At the rev-vdW-DF2 level, Ge2SSe [Pmn21] shows an electron band mass of 0.28 m_e.

According to PBEsol, HfZrSnGeO8 [I-4, No. 82] has a calculated smallest direct gap of 3.554 eV.

At the PBEsol level, Hf2VNbN4 [P-6m2, No. 187] shows a ΔEf of -1.51 eV/atom.

As measured, unstrained CsAgF3 (I4/mcm) has a = 6.489, c = 8.52 Å (powder, X-ray diffraction). At the PBE level, CsAgF3 perovskite (biaxially strained by +3% in the (001) plane) shows an a-axis lattice constant of 6.780 Å, a c of 8.617 Å, a D_calc of 4.993 g/cm3, an average nearest-neighbor distance of 2.324 Å, a d_min(Cs–first shell) of 3.239 Å and a first-shell Cs bond distance (max.) of 3.390 Å.

At the PET-OMat-S (machine-learned potential) level, InGaPSb [Pmm2, No. 25] shows an isotropic shear modulus μ (Hill approximation) of 27.40 GPa and an aggregate Young's modulus Y (VRH) of 69.48 GPa.

At the PW91 level, Zn4TeSe2S [P-42m] shows an average volume per atom of 24.7 Å3/atom.

At the PET-MAD-S 1.6 (machine-learned potential) level, Ir2Au2Ga3Al3 [Pm] (+1.6% uniaxial strain along [001]) shows an average volume per atom of 16.6 Å3/atom.

According to PET-OMat-S (machine-learned potential), Ni4Si3Ge [Pm, No. 6] (remark: without LO-TO splitting) has a highest Γ-point phonon frequency of 391 cm⁻¹.

At the SevenNet-0 (machine-learned potential) level, MoRhIr2 [P3m1, No. 156] shows a ΔEf of -0.14 eV/atom.

According to r2SCAN, Sn3Ge5 [Pmm2] has a mean density of states in a window of roughly ±0.2 eV centred on EF of 0.046 states/eV per atom.

At the PBEsol level, TiGeSiO6 [P2, No. 3] (biaxially strained by -3% in the (001) plane, cell otherwise fixed) (remark: doubtful) shows an electron band mass of 3.57 m_e.

According to PBEsol, VGa3 [Pm-3n, No. 223] (remark: not the ground state; doubtful) has a net magnetization of 0.55 μB/atom.

At the MACE-MPA-0 (machine-learned potential) level, Pb2HfTiO6 [Pmm2] shows an average volume per atom of 14.0 Å3/atom.

According to SevenNet-0 (machine-learned potential), LaZrNO2 [Pmma, No. 51] has an average volume per atom of 14.8 Å3/atom.

At the MACE-MPA-0 (machine-learned potential) level, Co4MgGe [P-6m2] (at 15 GPa) shows an average volume per atom of 11.3 Å3/atom.

When SrFCl (P4/nmm) is measured, the volume is 19.74 Å³/atom (diffraction). At the PET-OMat-S (machine-learned potential) level, matlockite-type SrFCl [P4/nmm, No. 129] shows an average volume per atom of 20.4 Å3/atom.

According to rev-vdW-DF2, NbPtSe2Te2 [Pm, No. 6] has an average volume per atom of 24.9 Å3/atom.

At the B3LYP level, HfTiSi2O8 [Immm] shows a calculated VBM–CBM gap of 3.28 eV.

When NdTaO4 (P2/c) is measured, a = 5.244, b = 5.597, c = 5.428 Å (X-ray diffraction, on the paper's own axes). According to PBEsol, neodymium tantalate (NdTaO4) [P2/c, No. 13] has an a-axis lattice constant of 5.208 Å, a b of 5.577 Å, a c of 5.383 Å, a D_calc of 8.330 g/cm3, an average nearest-neighbor distance of 1.997 Å and a β angle of the conventional unit cell of 97.14 degrees.

According to WC, HgZrN2 [R-3m, No. 166] has a calculated VBM–CBM gap of 0.53 eV.

Measurements on MnF2 (P42/mnm) find a shear modulus of 31.65 GPa (rutile, 300 K, Hill average of single-crystal constants, pulse ultrasonic), an ordered moment of 5 μB (rutile, for Mn), a Poisson's ratio of 0.349 (rutile, 293 K, Hill average of single-crystal constants, pulse ultrasonic) and a longitudinal speed of sound of 5.71 km/s (rutile, polycrystal). At the r2SCAN level, rutile manganese difluoride shows an isotropic shear modulus μ (Hill approximation) of 29.06 GPa, an aggregate Young's modulus Y (VRH) of 79.55 GPa, a highest spin moment of any atom of 4.603 μ_B, a Voigt-Reuss-Hill Poisson ratio ν_VRH of 0.369 and a longitudinal sound velocity vl (polycrystalline) of 5.938 km/s.

According to PBE, PZT 50/50 (Pb2ZrTiO6) [Amm2, No. 38] has an average volume per atom of 14.4 Å3/atom.

According to LDA, Sc2AlGaSiO8 [Cm, No. 8] (biaxially strained by +2% in the (010) plane, cell otherwise fixed) has a calculated smallest direct gap of 3.522 eV.

According to PBE, Li2AgSb [Cmcm, No. 63] (biaxially strained by +2.4% in the (001) plane, cell otherwise fixed) has an average nearest-neighbor distance of 2.822 Å, a d_min(Sb–first shell) of 2.750 Å and a first-shell Sb bond distance (max.) of 3.155 Å.